Ca2TiMnO6 (P4/mmm) was studied in DFT (LDA), where its largest spin moment on one atom equals 2.256 μB.
A 2D form of FeSbSe4 was studied in vdW-DF (remark: not the ground state), where its net moment equals 0.27 μB per atom.
rock-salt ZrC (Fm-3m) was studied in DFT-PBE, where its density equals 6.601 g/cm³, its mean distance to the nearest neighbour equals 2.350 Å, its lattice constant a equals 4.701 Å and its mean distance from the Zr site to its 6 nearest neighbours equals 2.350 Å. As measured, ZrC (Fm-3m) has a density of 6.7 g/cm³ (ceramic, bulk density) and a = 4.68 Å (fcc, pyrolytic deposit).
Within PET-OMat-S (machine-learned potential), ordered Ge0.375Si0.625 (Cm) (+1.5% strain along [100], no Poisson relaxation) is found to have an energy relative to the unstrained cell of 2.427 meV/atom and a uniaxial stress, positive in tension of 2.362 GPa.
Within PBE+D3(BJ), Mo2SbTe3 (P3m1) is found to have a volume of 22.1 Å³ per atom.
ordered Ta1.5Nb0.5O5 (Pmm2) (biaxially strained by +1% in the (100) plane) was studied in DFT-PBE, where its hole mass (harmonic mean over directions) equals 1.922 m_e, its energy relative to the unstrained cell equals 3.269 meV/atom and its mean in-plane stress, positive in tension equals 4.329 GPa.
cubic rubidium hexaiodostannate (biaxially strained by +2.4% in the (001) plane) was studied in PET-MAD-S 1.6 (machine-learned potential), where its volume equals 44.0 Å³ per atom. In experiments on unstrained Rb2SnI6 (Fm-3m), the volume is 43.36 Å³/atom (diffraction).
ordered Mg0.8Zn0.2O (R-3m) (biaxially strained by -3% in the (10-10) plane) was studied in DFT-PBE, where its volume equals 9.3 Å³ per atom.
Within DFT-PBE, Li6CTe (P-6m2) is found to have a volume of 15.9 Å³ per atom.
Ti2CN (P4/mmm) (-0.8% uniaxial strain along [100]) was studied in DFT-PBEsol, where its density of states within about 0.2 eV of the Fermi level equals 0.306 states/eV per atom, its mean Fermi velocity equals 6.123 10⁵ m/s, its energy relative to the unstrained cell equals 0.986 meV/atom and its uniaxial stress, positive in tension equals -4.064 GPa.
C40 chromium disilicide (+2.4% strain along [0001], no Poisson relaxation) was studied in HSEsol, where its theoretical smallest direct gap equals 1.611 eV. Experimentally, unstrained CrSi2 (P6222) has a smallest direct gap of 0.67 eV (optical absorption).
FeNi (Fd-3m) was studied in DFT (LDA), where its density of states within about 0.4 eV of the Fermi level equals 1.382 states/eV per atom, its spin polarisation near the Fermi level equals -26.29 % and its largest spin moment on one atom equals 2.160 μB. Measurements on FeNi (alloy, Fm-3m) find an ordered moment of 2.6 μB (for Fe, neutron diffuse scattering).
Within PET-OMAD-S (machine-learned potential), NbBiLi2O6 (R-3) is found to have a lowest optical phonon at the zone centre (negative if imaginary) of 126.5 cm⁻¹.
Li3Mn (P4/mmm) was studied in vdW-DF2, where its net moment equals 0.00 μB per atom.
Within DFT (LDA), In3Cu4Au (P-6m2) is found to have a density of states within about 0.2 eV of the Fermi level of 0.314 states/eV per atom.
Within PET-OMat-S (machine-learned potential), Co8MoNbTa2 (P3m1) (+2.4% biaxial strain in (0001), no Poisson relaxation) is found to have an energy relative to the unstrained cell of 20.88 meV/atom and a mean in-plane stress, positive in tension of 10.53 GPa.
Within DFT-PBEsol, tin dioxide (C2) (biaxially strained by -1% in the (001) plane) is found to have a lattice constant a of 8.610 Å, a lattice constant b of 13.99 Å, a lattice constant c of 5.788 Å, a density of 3.129 g/cm³, a mean distance to the nearest neighbour of 1.948 Å and a shortest distance from O to its first shell of neighbours of 1.939 Å. In experiments on unstrained SnO2 (cassiterite, P42/mnm), the density is 6.99 g/cm³ (gem-quality mineral).
rock-salt tin selenide was studied in DFT (LDA), where its volume equals 26.3 Å³ per atom. In experiments on it, the volume is 27.27 Å³/atom (diffraction).
HfPbS3 (Pm-3m) was studied in DFT (LDA), where its theoretical band gap equals 0.50 eV.
Within DFT (r2SCAN), B1 cadmium telluride (biaxially strained by -3% in the (001) plane) is found to have a theoretical band gap of 0.00 eV. Experiment gives unstrained CdTe (phase not stated) a band gap of 1.44 eV (300 K, direct; zincblende and wurtzite not distinguished).
Within DFT (r2SCAN), YAgCs2I6 (P4/mmm) is found to have an energy of formation of -1.55 eV per atom.
Within HSE06@PBE, Pt2S3Se (P3m1) is found to have a theoretical smallest direct gap of 1.502 eV.
2H β-gallium selenide was studied in PET-OMat-S+D3(BJ) (machine-learned potential), where its volume equals 24.6 Å³ per atom. In experiments on it, the volume is 24.24 Å³/atom (diffraction).
Within DFT-PBE, CrW2N3 (P-6m2) (remark: not the ground state; doubtful) is found to have a Drude plasma energy (along c) of 3.990 eV.